DFT results

wurtzite indium monophosphide (P6$_3$mc) by PBEsol → V/N 25 Å³ per atom [experimental value: InP (F-43m): volume 25.03 Å³/atom (diffraction)]